DFT results

crystal; symmetry; system; method; result; measured
Mg5 Mn5 Ni2 O7; P4/mmm, tetragonal; -; r²SCAN; cell volume per atom 10.6 A^3/atom; -
Sc1 Sn2; I41/amd, tetragonal; -; r²SCAN; E_f -0.47 eV per atom; -
Al1 F6 Lu1; P-31c, trigonal; -; r²SCAN; "volumetric mass density 5.19 g/cc; energy relative to competing phases 45 meV per atom; atomisation energy per atom 5.74 eV per atom"; -
Br9 Lu2 Rb3; P-3m1, trigonal; -; GGA-PBE; "volumetric mass density 4.21 g/cc; energy relative to competing phases -2 meV per atom; atomisation energy per atom 3.47 eV per atom"; -
Mo1 Ti1; Imma, orthorhombic; -; r²SCAN; E_f -0.11 eV per atom; -
ScRe2; P63/mmc; -; r²SCAN; net spin moment 0.00 μB per atom; -
La5 Na1 S8; I-4, tetragonal; -; r²SCAN; "volumetric mass density 4.82 g/cc; energy relative to competing phases -8 meV per atom; atomisation energy per atom 5.58 eV per atom"; -
Hf1 Se2; P6322, hexagonal; without spin polarization; GGA-PBE; "volumetric mass density 6.60 g/cc; atomisation energy per atom 5.01 eV per atom"; Hf1 Se2 (P-3m1): density = 7.46 g/cm³
Cr2 F6 Li1; Cccm, orthorhombic; -; r2SCAN+U; net spin moment 0.00 μB per atom; -
Fe4 Ge4 Nb3; Immm, orthorhombic; -; a learned potential, which relaxed it where DFT didn't; "volume V from ML-potential-only geometry optimization 14.07 A^3/atom; MLIP formation energy of the MLIP-relaxed structure -0.218 eV per atom; energy above the convex hull after relaxation with a machine-learned potential alone 97 meV per atom"; -
AlThNbO6; Cm; -; HSE; cell volume per atom 12.9 A^3/atom; -
U2NiP2; P63/mmc; -; r²SCAN; "maximum magnetic moment on an individual atom 2.14 μ_B; saturation magnetisation μ_0M_s 0.00 T; abs((N_↑ − N_↓)/(N_↑ + N_↓)) at E_F 0.0 %; FM stabilisation energy against the most favourable competing order -19.8 meV per magnetic atom"; -
Fe1 Na3 O4; C2/m, monoclinic; -; r2SCAN+U; "volumetric mass density 3.64 g/cc; electronic density of states at the Fermi level N(E_F) 0.26 per eV per atom"; -
Hg1 Na3; Fm-3m, cubic; -; GGA-PBE; cell volume per atom 29.1 A^3/atom; -
Be1 Si1 Zr1; P-6m2, hexagonal; -; r²SCAN; cell volume per atom 14.6 A^3/atom; -
CaO; I-43m; -; r²SCAN; net spin moment 0.00 μB per atom; -
Li1 S2 Sc1; I41/amd, tetragonal; -; r²SCAN; "volumetric mass density 2.71 g/cc; atomisation energy per atom 4.88 eV per atom"; -
Rb2CaH4; I4/mmm; -; GGA-PBE; net spin moment 0.00 μB per atom; -
CoTcCl6; P4/n; -; r2SCAN+U; "maximum magnetic moment on an individual atom 2.58 μ_B; saturation magnetisation μ_0M_s 0.00 T; FM stabilisation energy against the most favourable competing order -38.2 meV per magnetic atom"; -
Al2 Li1 Na2 P3; C2221, orthorhombic; -; r²SCAN; "volumetric mass density 2.19 g/cc; energy relative to competing phases 107 meV per atom; atomisation energy per atom 3.30 eV per atom"; -
B2 Cr2 Cu1 O10; C2, monoclinic; -; GGA-PBE; cell volume per atom 14.4 A^3/atom; -
Ca1 F6 Th1; P21/m, monoclinic; -; r²SCAN; "volumetric mass density 6.07 g/cc; energy relative to competing phases -22 meV per atom; atomisation energy per atom 6.05 eV per atom"; -
Ba2 I6 Pb1; P-62m, hexagonal; -; HSE; calculated smallest direct gap 3.58 eV; -
FeH2F5; C2/c; element: Fe; r2SCAN+U+V (U and V by linear response); E_g (r2SCAN+U+V) 5.30 eV; -
Mg2Pd2Sn; P-3m1; -; r²SCAN; "volumetric mass density 6.56 g/cc; atomisation energy per atom 3.53 eV per atom; electronic density of states at the Fermi level N(E_F) 0.385 per eV per atom"; -
TaCo2Ni7; P4/nmm; compare: mixture; PBEsol against the same mixture relaxed again; PBEsol energy relative to the mixture of competing phases 31 meV per atom; -
Al2 Ba1 Te4; P4/nbm, tetragonal; -; r²SCAN; "volumetric mass density 4.62 g/cc; energy relative to competing phases -71 meV per atom; atomisation energy per atom 3.70 eV per atom"; -
Cu2 Li1 O3; Immm, orthorhombic; -; r²SCAN; net spin moment 0.00 μB per atom; -
GeAsS; P3m1; -; r2SCAN+D4; E_f -0.14 eV per atom; -
Cs2 Se6 Ti1 U1; P-3m1, trigonal; -; r²SCAN; calculated E_g 0.00 eV; -
Be1 Ga1 Sc1; P63/mmc, hexagonal; -; r²SCAN; B_0 96 GPa; -
Cl1 O4 Rb1; P-3m1, trigonal; -; r2SCAN+rVV10; E_f -0.73 eV per atom; Cl1 O4 Rb1 (Pnma): formation enthalpy = -437.2 kJ/mol (298.15 K, evaluated thermochemical table)